First-principles data

1. C2GaNb4Zn(0001) surface (space group P-6m2): r2SCAN surface energy 1.84 J/m²
2. Ge2Te3 (space group P-31m): r2SCAN lowest E_f (antisite pair) 0.78 eV
3. AlNdPt2Si(1 0 0) surface (space group P4/nmm): r2SCAN vacuum work function 4.02 eV
4. Ag2HgS3SeSn (space group Cm): r2SCAN mean atomic volume 25.5 Å³ per atom
5. IrO6Ru2 (space group P321): r2SCAN net magnetic moment μ 0.09 Bohr magnetons per atom
6. O6ScY3 (space group Ia-3), neutral V_Sc center: r2SCAN change in total supercell magnetisation on introducing a vacancy 1 μ_B
7. tau-AlB14Ni20: r2SCAN net magnetic moment μ 0.00 Bohr magnetons per atom
8. Ca3Sn3Zn2(0 1 0) surface (space group Cmcm): r2SCAN surface energy 0.52 J/m²
9. Co2ScZr3(1 1 1) surface (space group Fd-3m): r2SCAN (remark: on the Zr3Co side of (111), nearest to Zr) activation barrier Ea for H2(ads) dissociation calculated with the r2SCAN functional 0.00 eV, H2 dissociation TS energy (r2SCAN) -0.30 eV
10. kesterite silver zinc tin sulfide: r2SCAN r2SCAN electronic dielectric constant 6.76
11. BaZn2O3 (space group Cmc21), (110) surface: r2SCAN surface energy 0.74 J/m²
12. IrOTi3(0 0 1) surface (space group Cmcm): r2SCAN surface energy 2.33 J/m²
13. CuF32Hg7Rb16 (space group Pmmm): r2SCAN0 computed Eg 4.45 eV
14. Tm2S3 (space group P21/m), Ba on Tm's site: r2SCAN, against HSE06's band edges (remark: 4f levels left out) acceptor ionization energy 0.21 eV, distance of the deepest charge transition level from the closer band edge 0.21 eV
15. F7HfSm (space group P21): r2SCAN B0 53 GPa
16. CdHg2MgTe4 (space group I-42m): r2SCAN heat of formation -0.50 eV/atom
17. Ag8Mg16Al7SbTe32 (space group I-42m): HSEsol net magnetic moment μ 0.00 Bohr magnetons per atom
18. Fe4Ni15Si (space group P4/mmm): r2SCAN heat of formation -0.18 eV/atom
19. Ge3LaOs(1 0 0) surface (space group I4mm): r2SCAN vacuum work function 4.14 eV
20. In2SnSe (space group I-42d): r2SCAN+rVV10 heat of formation -0.28 eV/atom
21. MoTiZr (space group Imma): r2SCAN surface energy of the most stable facet and termination 1.75 J/m², electron work function for the energetically most favorable surface orientation and termination 3.53 eV
22. Ru3Rh (space group P63/mmc): r2SCAN mean atomic volume 13.5 Å³ per atom
23. Bi3Tb4Te (space group I4/mmm): RPBE RPBE adsorption energy of OH -1.07 eV
24. wurtzite cadmium telluride: QSGW with the vertex bandgap Eg (QSGW + vertex) 1.94 eV, Eg^dir (QSGW + vertex) 1.94 eV; vs measured: CdTe (P63mc): band gap 1.47 eV (film, UV-Vis absorption); CdTe (wurtzite, P63mc): band gap 1.53 eV (nanostructure, micro-photoluminescence)
25. Mg2Cd3In6 (space group C2/m): MS2 mean atomic volume 23.2 Å³ per atom
26. Ti6ON2 (space group P42/mnm), (211) surface: r2SCAN+rVV10 surface energy 2.79 J/m²
27. HgS4Zn3 (space group Pmn21): the study of doping limits (r2SCAN+rVV10, against HSE06's band edges) n-type doping limit below the conduction band minimum 0.33 eV, Fermi-level limit for hole doping, measured upward from the top of the valence band -0.24 eV
28. Al2Fe3Ge(10-12) surface (space group P-3m1): r2SCAN vacuum work function 4.41 eV
29. alpha-copper(II) iodate(1 0 -1) surface: r2SCAN+U+rVV10 ionization potential (IP) 7.23 eV
30. Zn5Te4Se (space group P3m1): r2SCAN mean atomic volume 27.4 Å³ per atom
31. AlGeO3 (space group P-31m), compare: mixture: RPBE against the same mixture relaxed again RPBE energy relative to the mixture of competing phases -23 meV atom⁻¹
32. tungsten sulfoselenide (space group P-3m1): DD-r2SCANH with spin-orbit coupling Eg^dir − Eg (DD-r2SCANH) 0.58 eV